C4H3BrN2 (P21/c): calculated and measured properties

Volume
- calculated, r2SCAN+D4: 12.29 Å³/atom
- calculated, HSE06+D3(BJ): 12.35 Å³/atom
- calculated, PET-MAD-S 1.6+D3(BJ) (machine-learned potential): 12.09 Å³/atom
- calculated, r2SCAN+rVV10: 11.92 Å³/atom
- calculated, rVV10: 12.08 Å³/atom
- calculated, PET-OMat-S+D3(BJ) (machine-learned potential): 12.32 Å³/atom
- calculated, r2SCAN+D3(BJ): 12.13 Å³/atom
- measured: 12.61 Å³/atom (193 K, diffraction)